trigonal yttrium carbide Y3C2 in P-3m1 / r2SCAN+rVV10 / volume 21.0 Å3/atom
monoclinic CoSeO3·H2O in P2_1/c / r2SCAN+U+rVV10 / volume 10.8 Å3/atom
tetragonal Cr3Sr2As2O2 in I4/mmm / r²SCAN / volume 17.0 Å3/atom
triclinic VSbO2F6 in P-1 / r2SCAN+rVV10 / volume 12.8 Å3/atom
TaVGaC in P6_3/mmc, disordered solid solution / r²SCAN / volume 13.1 Å3/atom
Ba3V1.8Nb0.2O8 in R-3m, disordered solid solution / r²SCAN / volume 16.0 Å3/atom
Fe0.267Co0.733Ti2S4 in C2/m, disordered solid solution / r²SCAN / volume 16.5 Å3/atom
coloradoite (HgTe) / r2SCAN+rVV10 / volume 34.7 Å3/atom [experiment: volume = 33.85 Å³/atom (diffraction)]
monoclinic Ti2PoSe6 in C2/m / r2SCAN+rVV10 / volume 25.3 Å3/atom
monoclinic Zn2Ge2As3P in C2 / r²SCAN / volume 21.8 Å3/atom
monoclinic ordered Ba0.5Sr1.5Pd in C2/m / r2SCAN+rVV10 / volume 37.7 Å3/atom
cubic zirconium tantalum carbide Zr3TaC4 in Pm-3m / r²SCAN / volume 12.5 Å3/atom